Within GGA-PBEsol, HfSe2 (No. 14) is found to have a volume of 22.3 Å3/atom. Within MACE-MPA-0 (machine-learned potential), body-centered cubic K (uniaxial strain ∥ [110]: +2%) is found to have a volume of 75.2 Å3/atom. As measured, unstrained K (Im-3m) has a volume of 75.62 Å³/atom (diffraction). W (Im-3m) (-1% biaxial strain in the (111) plane) was studied in MACE-MPA-0 (machine-learned potential), where its volume equals 15.8 Å3/atom. In the lab, unstrained W (Im-3m) shows a volume of 15.85 Å³/atom (298 K, diffraction). Within PET-OMAD-S (machine-learned potential), Be5Pt (No. 216) is found to have a volume of 8.7 Å3/atom. Al (No. 225) was studied in r²SCAN, where its volume equals 16.0 Å3/atom. Measurements on Al (Fm-3m) find a volume of 16.60 Å³/atom (diffraction). ZrTiC (No. 160) was studied in PET-OMat-S (machine-learned potential), where its volume equals 15.2 Å3/atom. Within LDA, NbMo (No. 221) is found to have a volume of 16.0 Å3/atom. AgNi2Sn (No. 225) was studied in GGA-PBEsol, where its volume equals 14.1 Å3/atom. CaCu2 (No. 139) was studied in GGA-PBEsol, where its volume equals 17.5 Å3/atom. zinc-blende CdSe (F-43m) was studied in r²SCAN, where its volume equals 28.7 Å3/atom. As measured, CdSe (P63mc) has a volume of 28.05 Å³/atom (diffraction). Within GGA-PBEsol, AgAl (No. 187) is found to have a volume of 16.2 Å3/atom. When AgAl (R-3m) is measured, the volume is 17.18 Å³/atom (diffraction). wurtzite ZnO (No. 186) (-0.5% isotropic strain within the (0001) plane) was studied in GGA-PBEsol, where its volume equals 11.7 Å3/atom. In the lab, unstrained ZnO (P63mc) shows a volume of 11.90 Å³/atom (298 K, diffraction). CdZnTe2 (R3m) was studied in GGA-PBE, where its volume equals 32.6 Å3/atom. Within r²SCAN, CuAu-ordered Ga2PAs (No. 115) is found to have a volume of 21.5 Å3/atom. Within PET-OMAD-S (machine-learned potential), hexagonal HfB2 (under an applied pressure of 10 GPa) is found to have a volume of 9.4 Å3/atom. Experimentally, HfB2 (P6/mmm) at ambient pressure has a volume of 9.90 Å³/atom (diffraction). Within GFN1-xTB (tight binding), InGaP2 (No. 156) is found to have a volume of 24.1 Å3/atom. tetragonal CsO2 (+2% isotropic strain within the (110) plane) was studied in r²SCAN, where its volume equals 23.8 Å3/atom. Experiment gives unstrained CsO2 (I4/mmm) a volume of 24.55 Å³/atom (diffraction). Hf3TaC4 (No. 221) was studied in PET-OMAD-S (machine-learned potential), where its volume equals 11.8 Å3/atom. Nb3CN (R3m) was studied in PET-OMat-S (machine-learned potential), where its volume equals 13.0 Å3/atom. Within r²SCAN, anatase TiO2 (No. 141) (+2% isotropic strain within the (001) plane) is found to have a volume of 11.6 Å3/atom. As measured, unstrained TiO2 (I41/amd) has a volume of 11.36 Å³/atom (diffraction). Sc3BPb (No. 221) was studied in GGA-PBEsol, where its volume equals 19.9 Å3/atom. In experiments on Sc3BPb (Pm-3m), the volume is 19.75 Å³/atom (diffraction). zinc-blende GaP (F-43m) was studied in optB88-vdW, where its volume equals 21.3 Å3/atom. Experimentally, it has a volume of 20.24 Å³/atom (diffraction). Within MACE-MPA-0 (machine-learned potential), ScInN2 (No. 166) is found to have a volume of 12.2 Å3/atom. B2 CoAl (Pm-3m) (at 5 GPa) was studied in PW91, where its volume equals 11.4 Å3/atom. Within LDA, CaF2 (Fm-3m) (+1.5% biaxial strain in the (001) plane) is found to have a volume of 13.2 Å3/atom. Experiment gives unstrained CaF2 (Fm-3m) a volume of 13.50 Å³/atom (100 K, diffraction). Within GGA-PBEsol, L12 TaIr3 (No. 221) is found to have a volume of 14.7 Å3/atom. As measured, it has a volume of 14.67 Å³/atom (diffraction). Within GGA-PBEsol, Y2C (No. 166) (under an applied pressure of 6 GPa) is found to have a volume of 20.5 Å3/atom. As measured, Y2C (R-3m) at ambient pressure has a volume of 22.71 Å³/atom (diffraction). Within LDA, Na2Te (Fm-3m) is found to have a volume of 30.0 Å3/atom. Experimentally, it has a volume of 32.42 Å³/atom (diffraction). Within LDA, SrPd2P2 (No. 139) is found to have a volume of 16.8 Å3/atom. Experimentally, it has a volume of 17.48 Å³/atom (diffraction). TiSiC2 (No. 115) (-2% isotropic strain within the (110) plane) was studied in GGA-PBEsol, where its volume equals 11.4 Å3/atom. Within r²SCAN, B2NP (P-4m2) (-1% biaxial strain in the (001) plane) is found to have a volume of 8.5 Å3/atom. Within GGA-PBE, macedonite (PbTiO3) (remark: doubtful: it relaxed to a cell whose proportions differ from the given one's by over 8%) is found to have a volume of 14.0 Å3/atom. Experimentally, PbTiO3 (P4mm) has a volume of 12.63 Å³/atom (diffraction).